We ran PET-MAD-S 1.6 (machine-learned potential) on nickel subsulfide (Ni3S2) (R32) (biaxial ε_∥ = +1.2%, (11-20) plane) and found that its strain energy is 2.493 meV/atom and its ⟨σ_∥⟩ (tension positive) is 2.427 GPa. When TaRhIr2 intermetallic (P4/mmm) is calculated with DFT (PBEsol) (remark: without LO-TO splitting), the top zone-centre optical mode is 214 cm^-1. We ran r2SCAN+D3(BJ) on 1T-platinum diselenide (P-3m1) (remark: doubtful: it relaxed to a cell whose proportions differ from the given one's by over 8%; without LO-TO splitting) and found that its top zone-centre optical mode is 229 cm^-1. We ran HSE06@PBE on MgCdSn2O6 (magnesium cadmium tin oxide) (R3) and found that its theoretical energy gap is 3.11 eV. When InGa4As5 (indium gallium arsenide) (R3m) (under 8 GPa) is calculated with DFT (PBEsol), the volume change is -9.342 %. When In2GaP3 (indium gallium phosphide) (P3m1) is calculated with r2SCAN+D4, the volume is 23.7 Å³ per atom. We ran PBE+D3(BJ) on HfPtSe4 (hafnium platinum selenide) (P2/m) (biaxial ε_∥ = +2%, (100) plane) and found that its strain energy is 6.229 meV/atom and its ⟨σ_∥⟩ (tension positive) is 2.181 GPa. When cubic PbTiO3 (Pm-3m) (at 6 GPa) is calculated with DFT (PBE), the lowest ω_opt(Γ) (< 0 if imaginary) is -142.6 cm^-1, the ε_∞ (isotropic average) is 8.475, the static refractive index n(0) averaged over directions is 2.911 and the double refraction (n_e − n_o) is 0.000. In experiments on PbTiO3 (P4mm) at ambient pressure, the electronic permittivity is 7 (300 K). In experiments on PbTiO3 (tetragonal, P4mm) at ambient pressure, the refractive index is 2.75 (at 589 nm). We ran SevenNet-0 (machine-learned potential) on YScGa6N8 (yttrium scandium gallium nitride) (C2/m) (remark: without LO-TO splitting) and found that its top zone-centre optical mode is 671 cm^-1. We ran r2SCAN meta-GGA on RuCu9Al2 (P-3m1) and found that its density of states N(E) averaged over approximately E_F ± 0.4 eV is 0.455 states/eV per atom. When rocksalt titanium nitride (biaxial ε_∥ = -0.75%, (001) plane) is calculated with PET-OMat-S (machine-learned potential) (remark: without LO-TO splitting), the top zone-centre optical mode is 508 cm^-1. We ran DFT (PBEsol) on Ge3Si3N8 (Imm2) (biaxial ε_∥ = +2%, (001) plane) and found that its strain energy is 10.24 meV/atom and its ⟨σ_∥⟩ (tension positive) is 8.881 GPa. When Lu2Pd2Pb intermetallic (P4/mbm) is calculated with DFT (PBEsol), the volume is 20.9 Å³ per atom. Experiment gives it a volume of 21.07 Å³/atom (diffraction). When ZnGeN2 (P-6m2) (at 1 GPa) is calculated with PBE+D3(BJ), the lattice parameter a is 3.295 angstrom, the crystal density is 5.534 g/cc, the mean distance to the closest neighbouring atom is 1.902 angstrom, the shortest Ge–X distance (X in the first shell) is 1.902 angstrom, the maximum first-shell Ge–neighbour separation r_max is 1.902 angstrom and the volume change is -1.772 %. When GaScO3 (gallium scandium oxide) (R32) is calculated with DFT (PBEsol) (remark: doubtful), the reciprocal of the direction-averaged inverse hole effective mass is 1.377 mₑ. When KLiNb2O6 (potassium lithium niobium oxide) (R3) is calculated with DFT (PBEsol), the theoretical energy gap is 2.60 eV.